Simulation summary

When B1 Ba1 F6 In1 in P1 is calculated with r2SCAN shifted to the HSE06 gap, the n (λ = 589 nm, E at 19° to b) is 1.64, the RI at 589 nm (vibration direction 7° from a) is 1.66 and the principal refractive index at 589 nm (axis inclined 39° to c) is 1.67.
When tungsten sulfide (WS2) in P-6m2 is calculated with r2SCAN+rVV10 shifted to the HSE06 gap, the ordinary index n_o at 589 nm (E ⊥ c) is 3.99 and the index of refraction along c at a wavelength of 589 nm is 2.75. In the lab, WS2 (P63/mmc) shows a refractive index of 3.75 (at 1550 nm, in the basal plane, spectroscopic ellipsometry). In the lab, WS2 (layered, uniaxial, P63/mmc) shows a refractive index of 2.44 (at 1550 nm, along c, spectroscopic ellipsometry).
We ran r2SCAN+rVV10 shifted to the HSE06 gap on gold indium telluride (AuIn5Te8) in P-42m and found that its ordinary index n_o at 589 nm (E ⊥ c) is 3.41 and its index of refraction along c at a wavelength of 589 nm is 3.98.
We ran r2SCAN shifted to the HSE06 gap on gadolinium copper indium oxide (GdCu2InO4) in P-3m1 and found that its ordinary index n_o at 589 nm (E ⊥ c) is 2.30 and its index of refraction along c at a wavelength of 589 nm is 2.09.
We ran r2SCAN shifted to the HSE06 gap on lanthanum copper sulfide (LaCuS2) in P2_1/c and found that its refractive index at 589 nm for light polarized almost perpendicular to the bc plane is 2.95, its refractive index at 589 nm for light polarized along b is 3.09 and its principal refractive index at 589 nm (axis inclined 3° to c) is 3.16.
When thallium iron vanadium selenide (TlFeVSe3) in P2_1/m is calculated with r2SCAN shifted to the HSE06 gap, the principal refractive index at 589 nm (axis inclined 6° to c) is 3.50, the refractive index at 589 nm for light polarized along b is 3.39 and the refractive index at 589 nm for light polarized almost perpendicular to the bc plane is 3.63.
We ran r2SCAN+rVV10 shifted to the HSE06 gap on C11H12OS2 in P-1 and found that its RI at 589 nm (vibration direction 47° from a) is 1.59, its n (λ = 589 nm, E at 40° to b) is 2.10 and its RI at 589 nm (vibration direction 43° from a) is 2.64.
When barium copper magnesium fluoride (BaCuMgF7) in P2_1/c is calculated with r2SCAN shifted to the HSE06 gap, the RI at 589 nm (vibration direction 21° from a) is 1.62, the refractive index at 589 nm for light polarized along b is 1.64 and the principal refractive index at 589 nm (axis inclined 24° to c) is 1.65.